When Li3Ti3Ir3Sn2Si (Imm2) is calculated with PBEsol, the bulk modulus B_0 is 162 GPa.

When MgZnCd3Te5 (P1) is calculated with PBEsol, the bulk modulus B_0 is 42 GPa.

When RuPt (P4/nmm, tetragonal) is calculated with PBEsol, the bulk modulus B_0 is 313 GPa.

We ran PET-OMat-S (machine-learned potential) on BaSrRhNiO6 (F-43m, cubic) and found that its bulk modulus B_0 is 122 GPa.

When Na2Be2PAs (P-6m2) is calculated with PBEsol, the bulk modulus B_0 is 50 GPa.

We ran rVV10 on Au4H4Se3S (Cm, monoclinic) and found that its bulk modulus B_0 is 21 GPa.

When HfHgCu4 (F-43m, cubic) is calculated with WC, the bulk modulus B_0 is 186 GPa.

When PbSi3CGe3 (Pmm2, orthorhombic) is calculated with PBEsol, the bulk modulus B_0 is 81 GPa.

We ran PBEsol on half-Heusler ZrNiGe (F-43m, cubic) and found that its bulk modulus B_0 is 152 GPa.

We ran vdW-DF2 on IrPSe (P213, cubic) and found that its bulk modulus B_0 is 131 GPa.

When KRbLaYTeS3 (Pm, monoclinic) is calculated with PBEsol, the bulk modulus B_0 is 36 GPa.

We ran PBE0 on Rb2ZnSiTe4 (I-42m, tetragonal) and found that its bulk modulus B_0 is 18 GPa.

We ran PBEsol on Ag2HgSnS2Te2 (C2) and found that its bulk modulus B_0 is 49 GPa.

When PdNi2InSb (P3m1) is calculated with MACE-MPA-0 (machine-learned potential), the bulk modulus B_0 is 111 GPa.

We ran rVV10 on ordered GeS1.25Se0.75 (Pm, monoclinic) and found that its bulk modulus B_0 is 39 GPa.

We ran MACE-MPA-0 (machine-learned potential) on Rb5LiO6 (Imm2, orthorhombic) and found that its bulk modulus B_0 is 22 GPa.

We ran PBEsol on LuSc2InN4 (I4/mmm, tetragonal) and found that its bulk modulus B_0 is 195 GPa.

We ran r²SCAN+D3(BJ) on La2CCl2 (P-3m1, trigonal) and found that its bulk modulus B_0 is 34 GPa.

We ran SevenNet-0 (machine-learned potential) on HfGeO4 (I-4m2, tetragonal) and found that its bulk modulus B_0 is 169 GPa. When HfGeO4 (I41/a) is measured, the bulk modulus is 242 GPa.

When MgCu2SnSeTe3 (Cm, monoclinic) is calculated with PBEsol, the bulk modulus B_0 is 51 GPa.

When Sr2SnTe3 (Immm, orthorhombic) is calculated with PBEsol, the bulk modulus B_0 is 39 GPa.

We ran SevenNet-0+D3(BJ) (machine-learned potential) on ordered Hf0.5Ti0.5Se2 (P21, monoclinic) and found that its bulk modulus B_0 is 59 GPa.

We ran r2SCAN on α-Ga2O3 (R-3c, rhombohedral) and found that its bulk modulus B_0 is 233 GPa. In experiments on Ga2O3 (R-3c), the bulk modulus is 220 GPa (powder, synchrotron X-ray diffraction in a diamond-anvil cell).

When HfPdGa2 (P4/mmm, tetragonal) is calculated with HSE06, the bulk modulus B_0 is 132 GPa.

We ran PBEsol on Nb2MnRu (Fm-3m, cubic) and found that its bulk modulus B_0 is 248 GPa.

When AgCuGa (Cc, monoclinic) is calculated with PBEsol, the bulk modulus B_0 is 120 GPa.

We ran PBEsol on ordered Cs0.5Na0.5GeH3 (Pm, monoclinic) and found that its bulk modulus B_0 is 8 GPa.

We ran HSE06 on Ca2Mg2PAsI2 (P2/m) and found that its bulk modulus B_0 is 35 GPa.

When Cs2SnHgCl6 (R-3) is calculated with r2SCAN, the bulk modulus B_0 is 30 GPa.

We ran PBEsol on Ti4C3N (P4/mmm, tetragonal) (remark: doubtful: two programs disagree under PBEsol) and found that its bulk modulus B_0 is 277 GPa.

When Hf2NbC3 (P-3m1, trigonal) is calculated with PBEsol, the bulk modulus B_0 is 273 GPa.

We ran HSE06 on Co2PdAl3 (P4/mmm) and found that its bulk modulus B_0 is 188 GPa.